Simulation summary

crystal; symmetry; case; theory; calculated band gap [eV]; experiment
lonsdaleite (C); P63/mmc; -; HSEsol; 4.3; C (phase not stated): band gap = 5.2 eV
gamma′-GaSe; -; -4.5% biaxial strain in (0001), no Poisson relaxation; HSE06+D3; 2.2; unstrained GaSe (phase not stated): band gap = 2.03 eV
tetragonal Ti2W; I4/mmm, tetragonal; biaxially strained by +1.5% in the (001) plane; HISS; 0.0; -
NbMoCN; P-6m2; -; optB88-vdW; 0.0; -
monoclinic BaCoSO; P21/m, monoclinic; -; HSEsol; 3.1; BaCoSO (Cmcm): band gap = 1.3 eV (single crystal, 295 K, optical conductivity from reflectance)
TaNb5Si4; P4/m; -; HSE06 hybrid DFT; 0.0; -
tetragonal YC2; I4/mmm, tetragonal; biaxially strained by +2% in the (001) plane; HISS; 0.0; unstrained YC2 (CaC2 type (C11a), body-centred tetragonal, I4/mmm): band gap = 0 eV (a metal, no gap)
cubic CdLa3O; Pm-3m, cubic; under uniaxial strain of +2% in the [110] direction; HSE06 hybrid DFT; 0.0; -
tetragonal Ga6AlAs7; I-4m2, tetragonal; -; GW (G0W0 from r2SCAN); 1.6; -
As2SO; P-1; -; DFT-LDA; 0.0; -
Ca2SnS3; C2/c; on the lattice of Sr2SnS3; DD-r2SCANH; 3.1; -
trigonal Ti2SSeTe2; P3m1, trigonal; biaxially strained by -2.4% in the (0001) plane; HSE06 hybrid DFT; 0.0; -